Calculated properties

According to rVV10, an ultrathin sheet of SrHfSe6 (remark: doubtful) has a D(E) averaged from about 0.4 eV below to about 0.4 eV above E_F of 0.329 states/eV per atom.
At the optB86b-vdW level, Sn3O4 in P42/mbc (remark: doubtful: it includes the strain energy of another functional's geometry) shows a formation energy of -1.67 eV per atom.
At the PBE level, Mg2Cd3SeTe4 in No. 8 shows a smallest interatomic separation of 2.651 Å.
According to PBEsol, a neutral V_Ge center in GeSb2Te4 in No. 166 (28 atoms per supercell) has an average outward relaxation of the first-neighbor shell around the defect of -0.081 Å and a greatest distance moved by any host atom of 0.388 Å.
At the PBEsol level, the (110) facet of CsRbCl2 in No. 123 (d_slab = 13.5 Å) shows a conduction band minimum below the vacuum level of 1.17 eV.
According to HSE06@PBE, an ultrathin sheet of 1T-HfSe2 in No. 164 (N = 5 layers) has a theoretical E_g (direct) of 2.329 eV. In experiments on bulk HfSe2 (1T, P-3m1), the smallest direct gap is 2.02 eV (reflectivity).
At the PET-MAD-S 1.6 (machine-learned potential) level, InAl4GaN6 in No. 6 shows a formation energy of -1.18 eV per atom.
According to PBE+D3(BJ), an ultrathin sheet of PTeAsSe2 in No. 8 (N = 2 layers) (remark: doubtful) has an ionization potential of 4.57 eV.
At the LDA level, the (010) surface of HfTiSi2 in Pmc21 (5.1 Å film) shows a D(E) averaged from about 0.2 eV below to about 0.2 eV above E_F of 1.140 states/eV per atom.
According to LDA, the (110) facet of tetragonal AgInSe2 (d_slab = 4.3 Å) has a conduction band minimum below the vacuum level of 4.19 eV.
At the LDA level, Li4Al3GaC4 in No. 215 shows a formation energy of -0.14 eV per atom.
At the PET-MAD-S 1.6 (machine-learned potential) level, Na2AgCuI4 in No. 111 shows a formation energy of -0.92 eV per atom.
According to PBEsol, HfZr3O8 in Amm2 has a V/N of 11.0 A^3/atom.
According to rev-vdW-DF2, an As_Te center (site 2 of 3) in Mo2STe3 in No. 156 (1 in every 12 substituted) has a substitutional energy of 0.63 eV.
According to HSE06@PBE, LiBaF3 in No. 221 has a theoretical widest band gap in the vicinity of the Fermi level of 8.869 eV and a theoretical occupied-unoccupied gap of 8.869 eV. As measured, it has an optical gap of 10.08 eV (single crystal, VUV absorption edge).
According to PBE, LaZn3Pt2 in P6/mmm has a theoretical energy gap of 0.00 eV.
At the rev-vdW-DF2 level, Pb4SSe3 in No. 25 shows an a-axis lattice constant of 4.325 Å, a lattice parameter b of 12.26 Å and a cell length c of 4.329 Å.
At the PBE+D3(BJ) level, SnPtTe4 in No. 10 shows an a-axis lattice constant of 5.379 Å, a lattice parameter b of 4.141 Å and a cell length c of 7.267 Å.
According to PBE+D3(BJ), a sheet of HfSSe in P3m1 (4 layers) has a mean NN distance of 2.580 Å, a height difference Δz between the highest and lowest atoms of 20.82 Å and an average layer-to-layer distance of 5.928 Å.
At the PET-OMat-S (machine-learned potential) level, the (11-20) facet of SiGe in No. 160 (H-capped slab of thickness 6.0 Å) shows an E_surf with the bulk solid and H2 molecules as reference states of 0.150 J/m^2.
At the LDA level, the (11-20) surface of MgHgTe2 in R3m (6.9 Å film) shows an ionization potential of 5.45 eV.
According to PET-OMat-S (machine-learned potential), Na2In3Sn2Pb in No. 47 has a bulk elastic modulus of 33 GPa.
At the PBE level, a (0001) film of Ti3In (about 7 Å thick) shows a theoretical energy gap of 0.00 eV.
According to r2SCANh, HfZr2TiO8 in No. 82 has a theoretical widest band gap in the vicinity of the Fermi level of 4.785 eV and a theoretical occupied-unoccupied gap of 4.785 eV.